Computed values

copper monotelluride (P4/nmm, #129)
functional: r2SCAN+rVV10
formation energy: -0.07 eV/atom
experiment: CuTe (Pmmn): formation enthalpy -23.5 kJ/mol (give or take 0.016, at 298 K, from the electromotive force of cells)

PbNb2O6 (Pbcn), (100) surface
functional: r²SCAN
ionization energy: 5.11 eV

CaLiO (P4₂/mmc, #131)
functional: r²SCAN
net magnetic moment: 0.28 μB/atom

AsCF₇O (P1̄, #2)
functional: HSE
computed least direct gap: 7.44 eV

Cu₆NbTaTe₈ (F4̄3m, #216), (100)-oriented surface
functional: r²SCAN
surface energy: 0.40 J/m2

CuLi (R3̄m, #166), spin-orbit: if heavy
functional: linear response in r2SCAN
electron-phonon coupling λ: 0.41

CsRbLuGaO4 (Pca21), (101) surface
functional: r²SCAN
surface energy: 0.81 J/m2

Al₂Ca₂Dy₂NiO₁₁Sr₂ (C2/m, #12)
functional: HSE
remark: 4f levels left out
computed least direct gap: 4.63 eV

AlB₄Ti (P6/mmm, #191)
functional: r²SCAN
logarithmic mean energy of the phonons that couple: 48.3 meV
London penetration depth without defects in r2SCAN: 43 nm
coherence length without defects in r2SCAN: 1425 nm
product of λ and the phonons' mean square energy in r2SCAN: 1260 meV²

double perovskite AgCs₂F₆In (Fm3̄m, #225)
functional: r²SCAN
net magnetic moment: 0.00 μB/atom

Ag2Sn2Ge3P6 (I-42m), temperature: 300
functional: Boltzmann equation in r2SCAN+rVV10
mean width of the phonons, as a share of their frequency, at 300 K by the Boltzmann equation in r2SCAN: 1.24 %
share of the lattice thermal conductivity that is tunnelling between modes at 300 K by the Boltzmann equation in r2SCAN: 10.92 %

GeO₄Sn (P2/c, #13), temperature: 300, bands: hse06, carriers: electrons, doping: 19
functional: strained cells' stresses (r2SCAN)
longitudinal modulus, as AMSET was given it: 378 GPa

S₂Sc₂Se₂Te₃Y₂ (P2/m, #10), (100)-oriented surface
functional: r²SCAN
surface energy: 0.36 J/m2

Cs4Cu6O5 (P31m)
functional: r2SCAN+U
computed least direct gap: 2.17 eV
computed band gap with spin-orbit coupling: 2.13 eV

Ca₅Fe₂N₄ (P4/ncc, #130)
functional: r²SCAN
remark: the magnetic order is undecided
largest atomic moment: 2.46 μB
magnetisation: 0.00 T
lead of parallel spins over the best other order: -1 meV per magnetic atom

Na3W2O7 (P42/mnm), (001) surface
functional: r2SCAN+rVV10
work function: 2.32 eV